Calculated properties

1. reaction Ti(N(CH3)2)2Cl2* → Ti(CH3NCH2)(N(CH3)2)Cl2* + H* on Si-terminated C54-TiSi2(111): RPBE//rev-vdW-DF2 (remark: this method puts whole depositions too far uphill) ΔE of reaction with adsorbates at infinite separation 0.88 eV
2. (Zn, Si)-codoped w-AlN with Zn on 16.7% and Si on 16.7% of cation sites, (0001) film, ε_xx = ε_yy = -1%, single SQS cell (Al32Zn8Si8N48): DFT-PBEsol (remark: the same calculation in r2SCAN+rVV10 missed its lab check) squared thickness-mode coupling factor k_t² 3.3 %
3. niobium metal (Im-3m), free-standing (110) nanofilm (thickness 0.94 nm), thickness of 4 atomic planes: DFT-r2SCAN density of states at the Fermi level 1.30 states/(eV atom)
4. pair of neutral Cr and Ge atoms in vacuum, lowest state found, impact parameter b = 0, vs. E_cm: scalar-relativistic Hartree-Fock (remark: not checked against measurements) distance of closest approach r_0 at E = 1000 eV 0.535 Å, distance of closest approach r_0 at E = 3000 eV 0.3781 Å
5. decomposition of chemisorbed or physisorbed AlHF to surface-bound AlH and F on Al/Ni-terminated NiAl(110): rev-vdW-DF2 (remark: this method missed its lab check; the top lies below the separated reactants or products) forward activation barrier from the adsorbed reactant 0.78 eV
6. In2O3 (bixbyite), (111) surface, no adsorbates, reaction In* + 3 HCl(g) + NMe3(g) → In vacancy holding 3 H + InCl3(NMe3)(g) at a top In atom (originally bonded to 5 O), 1.78 nm² slab cell: HSE06-D3(BJ)//r2SCAN+rVV10 (remark: not checked against measurements; the last uptake includes an O atom's return to its site) total reaction energy per atom removed -2.99 eV
7. the gas-phase dissociative electron attachment e⁻ + CBr2I → CBrI⁻ + Br: ωB97M-V//ωB97X-D3(BJ) (remark: not checked against measurements) 0 K thermochemical limit for the reaction 0.29 eV
8. NiCuSb2 (P-3m1): DFT-r2SCAN unit cell dimension a 4.063 Å, c 5.110 Å; vs experiment: a = 4.051, c = 5.138 Å (diffraction)
9. Cu2O(100) surface bearing 5.6 bridging OH groups per nm², representing the native oxide of copper, reaction O-[C4H12NSi]* + Hf(NMe2)4 → O-Hf(NMe2)3* + [C4H12NSi]NMe2 (Hf(NMe2)4 = tetrakis(dimethylamido)hafnium) at a full inhibitor layer of bis(dimethylamino)dimethylsilane (bound by SiMe2(NMe2)2 + H* → SiC4H12N* + C2H7N; 1.4 per nm²), in-plane cell area 1.43 nm²: HSE06-D3(BJ)//r2SCAN+rVV10 (remark: not checked against measurements; a higher saddle may lie on the way; an unconfirmed saddle; other bonds change too) saddle-point energy relative to the isolated reactants 0.89 eV, activation energy from the adsorbed state 1.90 eV
10. hexagonal gallium(III) nitride, (Al_Ga–V_Ga) defect complex, charge 0, spin 3/2, about Cs symmetry, nucleus: Ga with 4 N at 1.92 to 1.96 Å, 1.92 Å from the atom with the most spin, mean of 2 alike, the higher in isotropic coupling's size of 2 such: PBEsol on HSE06 geometries ⁶⁹Ga quadrupole coupling constant 8.83 MHz, net spin within the atom's Voronoi cell 0.000 electrons
11. gaseous YCl3(C2H4), name: trichloro(ethylene)yttrium: ωB97X-D3(BJ) net Hirshfeld charge on the Y atom 0.67 e, Hirshfeld atomic charge of each Cl -0.30 e, Hirshfeld charge on the C2H4 ligand 0.24 e
12. amorphous SiO2 with 4.1 OH groups/nm², C atom (in C5H9N2, which has no bond to the surface; bonded to 3 H and N; one of 2 alike) of reacted 1,3-dimethylimidazol-2-ylidene (turned into C5H9N2 (with H from the slab, with no bond to the surface)), θ = 0.69 nm⁻²: r2SCAN ΔSCF on r2SCAN+rVV10 geometries (remark: not checked against measurements; one small patch, and a learned potential made the glass; the surface is metastable, as it has a lower form; other products may be lower) core-level C 1s binding-energy shift (relative to C bonded to 3 H and N in gaseous IMe) 0.46 eV, initial-state part of the C 1s shift (relative to C bonded to 3 H and N in gaseous IMe) 1.26 eV, final-state (screening) part of the C 1s shift (relative to C bonded to 3 H and N in gaseous IMe) -0.80 eV
13. aqueous Ga(OH)F(H2O)-OGa(OH)2(H2O) + HCl reaction (Ga–O cleavage, Ga2O3 cluster model), microsolvated by 3 additional H2O, c(preassociated etchant) = 1 mol/L, entering ligand first adds to the metal center: B3LYP-D4/C-PCM (remark: this method missed its lab check; the metal has fewer neighbors than in many solids, so may react far more easily than its film; the metal may hold too few waters; ωB97M-V's barriers on metals are below measured ones; forms with a further bridge, which can be much lower, were left out) Gibbs free energy at 25 °C of the upper point relative to the lower point (points taken from the ωB97M-V barrier) 42.9 kJ/mol
14. fluorine-terminated m-ZrO2(-111) with a F surface density of 18.0 nm⁻², reaction ZrCl3* + F* → Zr vacancy + ZrFCl3(g) at a top Zr atom (originally bonded to already come out onto the surface, 6.4 Å from its site, and has 6 F), reconstructed surface, 1.33 nm² cell: rev-vdW-DF2//r2SCAN+rVV10 (remark: not checked against measurements; the surface has many rebuilt forms, and lower ones may exist; the surface is metastable, as it has a lower form) etch product desorption energy 1.90 eV
15. gas-phase reaction HfHCl3 → HfHCl2 + Cl: r2SCAN-D4//PBE0-D3(BJ) (remark: not checked against measurements) reaction enthalpy for bond cleavage at 298 K 525.0 kJ/mol
16. Si dangling bond back-bonded to two Si atoms and one O atom near the interface of a Si(001)/SiO2/La-doped HfO2 stack, 0.4 Å into the Si from interface 4, the lower (001) face of Si against SiO2, total charge 0, reaction: Si• + H2 → Si-H + H: HISS (remark: one path at one site in one model; the released atom ends up bonded, not free; the same calculation in HSE06 missed its lab check) ΔE_IS vs. DB⁰ + H2(g) -0.01 eV, energy at the top of the minimum-energy path relative to the unreacted neutral dangling bond and isolated H2 1.03 eV, energy of the reaction-path end point relative to the neutral dangling bond and H2 at infinite separation -0.70 eV, reaction energy referenced to isolated reactants, with the products fully separated 0.81 eV
17. H-terminated Ge(111) (one H per surface Ge atom), etch step (*Ge)SiHF2 + HCl(g) → *GeH + SiHClF2(g) (HCl breaking the last Si-Ge back bond), A_cell = 1.25 nm²: HSE06-D3(BJ)//r2SCAN+rVV10 (remark: its k-points omit Γ, so the gap may be too wide) bottom of the slab's unoccupied states relative to vacuum at the end of the step, with any evolved gas removed -3.05 eV
18. atomic Cl adsorbed on Mo(110) precovered with 6.2 I per nm², 1.12 nm² cell: rev-vdW-DF2 (remark: this method missed its lab check on clean surfaces) E_ad (negative = bound) -3.91 eV, change in adsorbate binding energy from the clean surface (positive = weakened, negative = strengthened) 0.51 eV
19. low-density non-crystalline InGaZnO4 (mass density 5.53 g/cm³), In atom (bonded to 6 O at 2.06 to 2.36 Å), quenched structure 8, no defects: DFT-r2SCAN (remark: such values missed their lab check, which had only other elements; a learned potential made the glass) indium-115 quadrupolar coupling C_Q 218 MHz, quadrupolar asymmetry parameter η_Q 0.44
20. gaseous FeS, name: iron monosulfide: ωB97M-V//ωB97X-D3(BJ) (remark: a ground state's spin is unsure) Fe 4s component of the MO hosting the attached electron after geometry relaxation of the anion 47 %, S 3p component of the MO hosting the attached electron after geometry relaxation of the anion 25 %, excess-electron orbital weight outside the occupied free-atom shells (relaxed anion) 23 %, root-mean-square radius of the excess electron's orbital at the optimized anion geometry 2.3 Å
21. W_2 cluster on the clean α-Al2O3(0001) surface, prior to any reaction with the substrate: r2SCAN+rVV10 (remark: this method missed its lab check; the heaped form may be barely stable, or a saddle) energy of the heaped or upright form less the flat-lying form 1.24 eV
22. scandium trialuminide (Pm-3m), Sc randomly substituted for Al, 5.8 defects per 100 lattice sites, i.e. 8% of the Al sublattice, static lattice, directionally averaged: r2SCAN + Kubo-Greenwood on PBEsol geometries (remark: not checked against measurements) ρ_0 84.9 μΩ-cm, specific residual resistivity of the defects ρ_0/c 15 μΩ cm per % of sites
23. pristine (100) face of TiN, ordered monolayer of the phosphonic acid C10H6F17O3P (R-PO(OH)2 → RPO3* + H2, R = 1H,1H,2H,2H-perfluorodecyl), 3.2 molecules/nm², 2 per cell: rev-vdW-DF2 (remark: this kind of calculation missed its lab check; such changes were mostly too negative) change in work function after coating (Δφ) 2.74 eV
24. gas-phase reaction Ti(N(CH3)2)2Cl2 → Ti(CH3NCH2)Cl2 + HN(CH3)2: PBE0-D3(BJ) (remark: the same calculation in ωB97M-V missed its lab check on main-group barriers; the saddle lies below the separated products) ΔH‡ at 298 K for one step 148.2 kJ/mol, entropy of activation at 298 K and 1 bar for a single step -14 J/(mol K)
25. C (Fd-3m), As on C's site at the Lomer edge dislocation, Burgers vector 1/2⟨110⟩, line along ⟨110⟩, glide plane (001), core structure: 5/7 ring, one defect per 10.1 Å of line: DFT-r2SCAN (remark: the crystal between the cell's cores is strongly sheared) d_min(As–X) in bulk, X = any neighboring atom, charge state +1 1.76 Å, q_Löwdin(As), bulk, defect charge +1 1.35 e
26. tantalum monophosphide (I4_1md), freestanding 0.65-nm-diameter nanowire oriented along the [110] direction, 10-atom Ta5P5 repeat unit: RPBE on rescaled r2SCAN geometries (remark: this method missed its lab check on elements' work functions; partly reconstructed from the ideal cut) electron work function 4.27 eV
27. c-elemental silicon, (B_Si–Co_i) defect complex, charge 0, spin 1, about C3v symmetry, nucleus: B with 4 Si at 2.09 to 2.15 Å and 1 Co at 2.17 Å, part of the defect, 2.17 Å from the atom with the most spin: PBEsol on HSE06 geometries a_iso(¹¹B) 0.00 MHz, b(¹¹B) (A∥ = a + 2b) -0.44 MHz, ¹¹B nuclear quadrupole coupling eQV_zz/h -0.57 MHz, net spin within the atom's Voronoi cell 0.094 electrons
28. surface reaction Al(N(CH3)2)(C2H5)(ads) → Al(C2H5)(ads) + N(CH3)2(ads) on the Al termination of Al3Ti(110): harmonic transition-state theory on optB88-vdW//rev-vdW-DF2 (remark: the same calculation in rev-vdW-DF2 missed its lab check on barriers) log10 of the forward rate constant in s⁻¹ at 200 °C 5.4, log10 of the forward rate constant in s⁻¹ at 300 °C 6.8, log10 of the forward rate constant in s⁻¹ at 400 °C 7.8, 300 °C reverse rate constant per site at unit coverages, log10(k/s⁻¹) 8.5
29. BF3 adsorbed on AlN(0001), with NH2 on three in four of the top Al atoms and NH3 on the rest, coverage 1.00 per nm², intact: r2SCAN+rVV10 (remark: the slab has an unscreened polarization field) shortest B-N bond length between adsorbate and surface 1.61 Å, shortest N-H···F hydrogen bond length, from surface H to acceptor F 1.86 Å, largest change in B-F bond length on adsorption 0.083 Å
30. an adlayer of CH3 on Si-terminated Mo5Si3(110), 1.01 nm² cell: rev-vdW-DF2 work function at a coverage of 1.0 per nm² 4.71 eV, adsorbate Bader charge, averaged over the adlayer, at 1.0 adsorbates/nm² -0.40 e, work function at a coverage of 3.0 per nm² 4.29 eV, adsorbate Bader charge, averaged over the adlayer, at 3.0 adsorbates/nm² -0.55 e, work function at a coverage of 6.0 per nm² 3.98 eV, adsorbate Bader charge, averaged over the adlayer, at 6.0 adsorbates/nm² -0.53 e
31. gas-phase dissociation W(OMe) → W + OCH3: r2SCAN-D4//ωB97X-D3(BJ) (remark: not checked against measurements; includes a large, rough spin-orbit shift; a ground state's spin is unsure) bond dissociation energy D_0 3.49 eV
32. free-standing monolayer 2H-WTe2: dielectric-dependent range-separated hybrid r2SCAN (remark: such values missed their lab check) energy of the top of the valence band, referenced to the vacuum level -5.20 eV